A15 Ta3Si [Pm-3n] by r2SCAN meta-GGA -> electronic DOS in a window of about ±0.2 eV centered on the Fermi energy 1.012 states/eV per atom, shear modulus (VRH average) 82.49 GPa, Young's modulus (Voigt–Reuss–Hill average) 218.6 GPa, elastic stiffness coefficient c11 356.8 GPa, elastic stiffness coefficient c12 133.5 GPa, elastic stiffness coefficient c44 67.26 GPa
Pb5C3Ge2 [P3m1], pressurized to 1.5 GPa by SCAN -> electronic DOS in a window of about ±0.2 eV centered on the Fermi energy 0.204 states/eV per atom
rhombohedral Sb [R-3m], +1.5% uniaxial strain along [11-20] by DFT (PBE) (remark: doubtful) -> electronic DOS in a window of about ±0.2 eV centered on the Fermi energy 0.065 states/eV per atom
PtNiCu [P3m1] by r2SCAN meta-GGA -> electronic DOS in a window of about ±0.2 eV centered on the Fermi energy 0.820 states/eV per atom, ⟨vF⟩ 3.959 10⁵ m/s, spin polarization around the Fermi energy -59.87 %, largest atomic spin magnetic moment 0.819 μB
MnCo [Pm-3m], +3% (111) biaxial strain by SCAN -> electronic DOS in a window of about ±0.2 eV centered on the Fermi energy 0.841 states/eV per atom, ⟨vF⟩ 3.322 10⁵ m/s, spin polarization around the Fermi energy 66.75 %, largest atomic spin magnetic moment 3.147 μB, elastic strain energy 27.02 meV/atom, average in-plane stress (tensile positive) 11.71 GPa
PtNi [R-3m], at the lattice parameters of PtCu by WC -> electronic DOS in a window of about ±0.2 eV centered on the Fermi energy 1.512 states/eV per atom, ⟨vF⟩ 3.281 10⁵ m/s, spin polarization around the Fermi energy -68.27 %, largest atomic spin magnetic moment 0.820 μB [observed: unstrained Ni0.5Pt0.5 (alloy, Fm-3m): ordered moment = 0.28 μB (for Ni, magnetic diffuse neutron scattering)]
SnPbGe2 [Pmn21] by PBEsol+D3 -> electronic DOS in a window of about ±0.2 eV centered on the Fermi energy 0.118 states/eV per atom
Hf3BC2 [I4/mmm], at 4 GPa by rev-vdW-DF2 -> electronic DOS in a window of about ±0.2 eV centered on the Fermi energy 0.268 states/eV per atom
W2AuAl5 [P4/mmm], +0.5% biaxial strain in the (001) plane by DFT (PBE) (remark: doubtful) -> electronic DOS in a window of about ±0.2 eV centered on the Fermi energy 0.203 states/eV per atom
TaFeB [P-62m] by MS2 -> electronic DOS in a window of about ±0.2 eV centered on the Fermi energy 0.645 states/eV per atom
HfTaSi2 [R-3m] by r2SCAN meta-GGA -> electronic DOS in a window of about ±0.2 eV centered on the Fermi energy 0.508 states/eV per atom, ⟨vF⟩ 4.868 10⁵ m/s
ZrMoSe4 [P-6m2], on the lattice of ZrMoS4 by rev-vdW-DF2 -> electronic DOS in a window of about ±0.2 eV centered on the Fermi energy 0.250 states/eV per atom
ZnTe [P6_3/mmc], at the lattice parameters of MnTe by DFT (PBEsol) -> electronic DOS in a window of about ±0.2 eV centered on the Fermi energy 0.282 states/eV per atom, ⟨vF⟩ 5.152 10⁵ m/s
CuGaSi [F-43m] by r2SCAN meta-GGA -> electronic DOS in a window of about ±0.2 eV centered on the Fermi energy 0.236 states/eV per atom, ⟨vF⟩ 9.055 10⁵ m/s
Pt3Ni3Ge2Si [Pm], -3% (001) biaxial strain by DFT (PBE) -> electronic DOS in a window of about ±0.2 eV centered on the Fermi energy 0.254 states/eV per atom
K4CuCrS4 [I222], -1% (001) biaxial strain by PW91 -> electronic DOS in a window of about ±0.2 eV centered on the Fermi energy 0.475 states/eV per atom, spin polarization around the Fermi energy 100 %, largest atomic spin magnetic moment 2.720 μB
YbMn2Sb2 [P-3m1], -2% (0001) biaxial strain by DFT (PBE) (remark: doubtful: the average over energy may be far from the value at the Fermi level itself, and can even change the other way) -> electronic DOS in a window of about ±0.2 eV centered on the Fermi energy 0.883 states/eV per atom
Sc2FeAlO6 [P4/mmm], pressurized to 12 GPa by RPBE -> electronic DOS in a window of about ±0.2 eV centered on the Fermi energy 0.300 states/eV per atom, spin polarization around the Fermi energy -55.13 %, largest atomic spin magnetic moment 1.429 μB
ZrMoN2 [P-3m1] by DFT (PBE) -> electronic DOS in a window of about ±0.2 eV centered on the Fermi energy 0.329 states/eV per atom
Mo2Ru3 [R-3m], -2% (10-10) biaxial strain by optB88-vdW -> electronic DOS in a window of about ±0.2 eV centered on the Fermi energy 1.236 states/eV per atom, average in-plane stress (tensile positive) -10.16 GPa
IrAl3 [C2/m], at the lattice parameters of NiAl3 by DFT (PBEsol) -> electronic DOS in a window of about ±0.2 eV centered on the Fermi energy 0.368 states/eV per atom
Pd2CuBi [P-6m2], on the lattice of Pd2CuSn by DFT (PBEsol) -> electronic DOS in a window of about ±0.2 eV centered on the Fermi energy 0.484 states/eV per atom, ⟨vF⟩ 6.222 10⁵ m/s
WCrGe2Si2 [Amm2], +1% (100) biaxial strain by DFT (PBE) (remark: doubtful) -> electronic DOS in a window of about ±0.2 eV centered on the Fermi energy 0.191 states/eV per atom
CrPtS4 [P2/m], +3% (100) biaxial strain by vdW-DF-cx -> electronic DOS in a window of about ±0.2 eV centered on the Fermi energy 0.419 states/eV per atom, spin polarization around the Fermi energy 31.24 %, largest atomic spin magnetic moment 2.816 μB